Si2CO6 in #5, +0.5% biaxial strain in the (001) plane by PBEsol -> cell parameter a 7.607 angstrom, lattice parameter b 4.866 angstrom, c-axis lattice parameter 5.078 angstrom, density ρ 2.901 g/cc, mean nearest-neighbour distance 1.488 angstrom, minimum distance from C to its nearest neighbors 1.389 angstrom
Ta3N5 in Cmcm, +1.5% uniaxial strain along [001] by r2SCAN -> cell parameter a 3.860 angstrom, lattice parameter b 10.26 angstrom, c-axis lattice parameter 10.46 angstrom, density ρ 9.828 g/cc, mean nearest-neighbour distance 1.997 angstrom, minimum distance from N to its nearest neighbors 1.952 angstrom [observed: Ta3N5 (Cmcm): a = 3.893, b = 10.264, c = 10.264 Å (diffraction, on the paper's own axes); unstrained Ta3N5 (Cmcm): density = 9.85 g/cm³]